Calculated properties

Measurements on unstrained Mg3As2 (Pn-3m) find a volume of 22.70 Å³/atom (diffraction). At the PET-OMat-S+D3(BJ) (machine-learned potential) level, Mg3As2 (space group Pn-3m) (+2.4% biaxial strain in the (001) plane) shows a V/N of 23.7 Å3/atom.
At the PBE+D3(BJ) level, V₃S₄Se₂ (space group P3̄m1, No. 164) (+1.5% uniaxial strain along [11-20]) (remark: doubtful) shows a net magnetic moment μ of 0.16 μB/atom.
As measured, ZrAl2 (C14 Laves, MgZn2 type (hP12), P63/mmc) has a formation enthalpy of -168.9 kJ/mol (298 K, solution calorimetry in liquid Al). According to PBEsol, ZrAl2 (space group Fddd) has an enthalpy of formation of -0.22 eV/atom.
At the r²SCAN level, MgCa₂TeO₆ (space group Fm3̄m, No. 225) (remark: without LO-TO splitting) shows a maximum zone-center phonon frequency (no LO-TO splitting) of 854 cm-1.
In experiments on unstrained Co4Hf4Si7 (Co4Zr4Ge7 type, I4/mmm), a = 12.73, c = 5.02 Å. At the PBE level, Co₄Hf₄Si₇ (space group I4/mmm, No. 139) (-2% biaxial strain in the (001) plane) shows a cell parameter a of 12.60 angstrom, a c-axis length of 5.096 angstrom, a crystal density of 9.412 g/cc, an average nearest-neighbor distance ⟨d_NN⟩ of 2.436 angstrom, a minimum distance from Si to its nearest neighbors of 2.322 angstrom and a longest Si–neighbour distance in the first coordination sphere of 2.771 angstrom.
Measurements on unstrained ZrN (Fm-3m) find a volume of 11.99 Å³/atom (diffraction). At the PBEsol level, rock-salt zirconium mononitride (+3% biaxial strain in the (001) plane) shows a V/N of 12.4 Å3/atom.
At the vdW-DF-cx level, Co3Ir (space group P4/mmm) (on the lattice of Co3Cu) shows a DOS within ~0.2 eV of E_F of 1.386 states/eV per atom, a ⟨v_F⟩ of 2.979 10⁵ m/s, a spin polarisation near the Fermi level of -9.31 % and a maximum spin magnetic moment on a single atom of 1.468 Bohr magnetons.
At the SevenNet-l3i5 (machine-learned potential) level, Zr₃NbN₄ (space group Pm3̄m, No. 221) shows a bulk modulus K of 252 GPa.
At the PBEsol level, SiSn (space group Cm) shows a V/N of 26.7 Å3/atom.
When HoB2 (P6/mmm) is measured, the saturation moment per atom is 3.003 μB (single crystal, 2 K, SQUID magnetization at 5 T along the easy axis). According to PBE+U, AlB2-type holmium diboride has a net magnetic moment μ of 1.36 μB/atom.
According to PBE, CuAu-ordered InGaSb2 (space group P-4m2) has a bulk modulus K of 40 GPa.
According to PET-MAD-S 1.6+D3(BJ) (machine-learned potential), ScGaAlN₃ (space group I4mm, No. 107) has an enthalpy of formation of -1.31 eV/atom.
According to rev-vdW-DF2, MnBi₂Se₂Te₂ (space group R3m, No. 160) (+1% biaxial strain in the (0001) plane) has a net magnetic moment μ of 0.71 μB/atom.
At the rVV10 level, ZrSn3Se8 (space group P-3m1) (+1.5% biaxial strain in the (0001) plane) shows a V/N of 27.2 Å3/atom.
According to PBEsol, PdNiTe₂Se₂ (space group P2/m, No. 10) has a V/N of 20.5 Å3/atom.
According to PBE, MgZn3O4 (space group Pmm2) (-1.5% biaxial strain in the (001) plane) has a V/N of 12.2 Å3/atom.
At the r²SCAN level, magnesium dibromide (space group P4₂/mnm, No. 136) shows an average electronic part of the relative permittivity of 3.332.
In experiments on unstrained Al2Cu (I4/mcm), the volume is 14.96 Å³/atom (diffraction). At the PBEsol level, fluorite-type Al₂Cu (space group Fm3̄m, No. 225) (+1% biaxial strain in the (111) plane) shows a V/N of 15.9 Å3/atom.
At the PET-OMat-S (machine-learned potential) level, Ca₃SiS (space group P3m1, No. 156) shows an enthalpy of formation of -0.80 eV/atom.
According to r²SCAN, TiMo (space group Cmmm, No. 65) (+3% uniaxial strain along [001]) (remark: doubtful) has a total energy per atom referenced to zero strain of 6.557 meV atom⁻¹.
As measured, Co2Si (Pnma) has a band gap of 0 eV (metallic, no gap). At the PBEsol level, dicobalt silicide (space group Fm3̄m, No. 225) shows a calculated bandgap energy of 0.00 eV.
At the LDA level, ScBN₂ (space group P3̄m1, No. 164) shows a V/N of 9.4 Å3/atom.
According to PBEsol, Ba3ZrTi2O9 (space group P4/mmm) (-3.6% biaxial strain in the (001) plane, other dimensions held) has an average nearest-neighbor distance ⟨d_NN⟩ of 2.115 angstrom, a minimum distance from Ti to its nearest neighbors of 1.942 angstrom and a longest Ti–neighbour distance in the first coordination sphere of 1.966 angstrom.
At the PBE level, Sn₃GeSi₂N₈ (space group Pm, No. 6) (+3% biaxial strain in the (001) plane) shows a m_e* of 0.23 m0.
According to LAK, a sheet of WMo2S4TeSe (-1.5% biaxial strain in its plane) (remark: doubtful) has a valence band maximum below the vacuum level of 5.21 eV.
At the LDA level, B2NSb (space group P-6m2) shows a V/N of 14.5 Å3/atom.
According to PBE, PdPt3GeSi3 (space group Pm) has a mean distance d_avg of the 10 nearest atoms from the Pt site of 2.715 angstrom.
According to PET-OMAD-S (machine-learned potential), LiTi₂N₃ (space group Cmcm, No. 63) has a bulk modulus K of 132 GPa.
As measured, LaLuO3 (perovskite, Pnma) at ambient pressure has an optical gap of 5.6 eV. At the PBE0@PBE level, lanthanum lutetium oxide (space group P6₃/mmc, No. 194) (at 4 GPa) shows a calculated smallest direct gap of 6.004 eV.
At the PBE level, wurtzite CuCl (space group P63mc) shows a lowest zone-centre optic mode frequency (negative when imaginary) of 35.18 cm-1.
According to GFN1-xTB (tight binding), ordered Ge₀.₁Si₀.₉ (space group I4̄, No. 82) has a lowest zone-centre optic mode frequency (negative when imaginary) of 123.9 cm-1.
According to PBE+U, Gd4Co7Ge6 (space group Im-3m) has a V/N of 16.2 Å3/atom.